Computed values

When MoMnIrGe (F-43m, no. 216) (+1% [001] uniaxial strain) is calculated with LDA, the orbital moment of the most magnetic element is 0.067 μB, the energy relative to the unstrained cell is 0.841 meV/atom and the uniaxial stress, positive in tension is 1.988 GPa.

We ran r²SCAN on Hf3Mn2Ag (P4/mmm, no. 123) and found that its formation energy is 0.0 eV per atom.

We ran HSE06+D3 on C6H10Cl4N4Pt (P-1, no. 2) (under 2 GPa pressure) and found that its lattice constant a is 6.851 Å, its lattice constant b is 6.812 Å, its lattice constant c is 7.065 Å, its density is 2.775 g/cm³, its mean distance to the nearest neighbour is 1.269 Å and its shortest distance from Cl to its first shell of neighbours is 2.055 Å. In the lab, C6H10Cl4N4Pt (P-1) shows a = 7.022 Å (293 K, powder X-ray diffraction, on the paper's own axes).

When Rb2SnClBr5 (I4mm, no. 107) is calculated with HSE06, the calculated band gap is 2.7 eV.

When TiNi2Pd (P4/mmm, no. 123) is calculated with SevenNet-0 (machine-learned potential) (remark: doubtful: it relaxed to a cell whose proportions differ from the given one's by over 8%), the elastic constant C44 is 76.15 GPa, the Poisson's ratio (Hill average) is 0.353, the longitudinal speed of sound in a polycrystal is 5.398 km/s, the transverse speed of sound in a polycrystal is 2.576 km/s and the elastic Debye temperature is 368.2 K.

When CrGeAl2 (I4/mmm) (at 10 GPa) is calculated with PBEsol, the magnetic moment is 0.0 μB per atom.

We ran PET-MAD-S 1.6 (machine-learned potential) on Ge6Si3C (R3m, no. 160) and found that its volume is 20 Å³ per atom.

We ran SCAN on TaMo2S4 (C2/m, no. 12) (remark: doubtful: it includes the strain energy of another functional's geometry) and found that its formation energy is -0.8 eV per atom.

We ran BEEF-vdW on distrontium silicate (I4/mmm, no. 139) and found that its lowest optical phonon at the zone centre (negative if imaginary) is 141.9 cm⁻¹.

When Si2CGe (Cmm2) (+3% uniaxial strain along [001]) is calculated with AM05, the density of states within about 0.4 eV of the Fermi level is 0.068 states/eV per atom.

We ran rSCAN on Ru2Ir3Co (Amm2) and found that its density of states within about 0.2 eV of the Fermi level is 0.961 states/eV per atom, its spin polarisation near the Fermi level is 8.42 % and its largest spin moment on one atom is 1.801 μB.

We ran PET-OMat-S (machine-learned potential) on FeCo5Al4 (P4/mmm, no. 123) and found that its formation energy is -0.5 eV per atom.

When CaCdOS (P63mc, no. 186) is calculated with MN12-SX, the calculated band gap is 2.7 eV.

We ran AM05 on AlSiO3 (P-31m) and found that its hole mass (harmonic mean over directions) is 0.827 m_e.

We ran PBEsol on YCrO3 (Pnma) (+0.8% uniaxial strain along [100]) (remark: not the ground state) and found that its hole mass (harmonic mean over directions) is 2.191 m_e, its largest spin moment on one atom is 2.729 μB, its energy relative to the unstrained cell is 0.439 meV/atom and its uniaxial stress, positive in tension is 1.800 GPa. Measurements on YCrO3 (Pnma) find an ordered moment of 2.45 μB (for Cr, at 12 K, by neutron diffraction, on a powder).

When ZrRe3S5Te3 (P3m1, no. 156) is calculated with LDA, the density of states within about 0.4 eV of the Fermi level is 0.813 states/eV per atom.

We ran r²SCAN on NaIn2Br3 (C2/m, no. 12) (C2 configuration, 50% heteroatomic pairs) and found that its calculated band gap is 2.1 eV.

When Fe4Ni2GaPb (P-4m2) is calculated with SevenNet-l3i5 (machine-learned potential), the formation energy is 0.1 eV per atom.

We ran TM on NbWSe5 (P21/m) (remark: doubtful: it includes the strain energy of another functional's geometry) and found that its formation energy is -0.6 eV per atom.

When hafnium(IV) silicate (Cmmm, no. 65) is calculated with DD-RSH-CAM, the calculated band gap is 4.9 eV. Measurements on HfSiO4 (amorphous) find a band gap of 6.0 eV.

When Sc4AsO4 (I4/m, no. 87) is calculated with MACE-MPA-0 (machine-learned potential), the lowest optical phonon at the zone centre (negative if imaginary) is 52.26 cm⁻¹.

We ran PBEsol on barium aluminum niobate (Fm-3m, no. 225) (remark: doubtful) and found that its hole mass (harmonic mean over directions) is 1.197 m_e.

We ran r²SCAN on Fe2CoPt (P-6m2, no. 187) and found that its density of states within about 0.2 eV of the Fermi level is 0.911 states/eV per atom, its mean Fermi velocity is 2.855 10⁵ m/s, its spin polarisation near the Fermi level is -68.67 % and its largest spin moment on one atom is 2.989 μB.

When In3GaPAs3 (Cm, no. 8) (ε_biax = +2% in the (001) plane) is calculated with r²SCAN (remark: doubtful: the gap is so narrow that the bands may be crossed or inverted), the calculated smallest direct gap is 0.106 eV.

We ran MACE-MPA-0 (machine-learned potential) on Ti3InO (Cmcm, no. 63) and found that its formation energy is -1.2 eV per atom.

When alpha-lithium iodate (+1% [0001] uniaxial strain) is calculated with PBEsol, the volume is 13 Å³ per atom. Measurements on unstrained LiIO3 (P63) find a volume of 13.44 Å³/atom (diffraction).

When Au2GeS3 (Imm2, no. 44) is calculated with PET-OMat-S (machine-learned potential) (remark: without LO-TO splitting), the highest zone-center phonon is 328 cm⁻¹.

When CoCu3Al (I4mm, no. 107) is calculated with PBEsol+SOC, the magnetic moment is 0.3 μB per atom.

We ran r²SCAN on Cd4Zn4Se7Te (Pmm2, no. 25) and found that its formation energy is -0.7 eV per atom.

We ran PBEsol on beta-USi2 (P6/mmm) (+3% biaxial strain in the (10-10) plane) and found that its volume is 18 Å³ per atom. As measured, unstrained USi2 (P6/mmm) has a volume of 20.08 Å³/atom (diffraction).

When Ti3Co7 (C2/m) (at 2.5 GPa) is calculated with r²SCAN, the lattice constant a is 13.01 Å, the lattice constant b is 3.589 Å, the lattice constant c is 4.997 Å, the density is 8.151 g/cm³, the mean distance to the nearest neighbour is 2.436 Å and the shortest distance from Ti to its first shell of neighbours is 2.380 Å.

When Ti2S3Se (C2/m, no. 12) is calculated with rev-vdW-DF2, the mean distance from the Ti site to its 6 nearest neighbours is 2.454 Å.